Compound, Symmetry, Theory, Average volume per atom [A^3/atom], lab value
rock-salt indium antimonide, -, r2SCAN, 28.3, InSb (F-43m): volume = 33.85 Å³/atom (diffraction)
FeSi-type ruthenium monosilicide, "P213, no. 198", r2SCAN, 13.0, -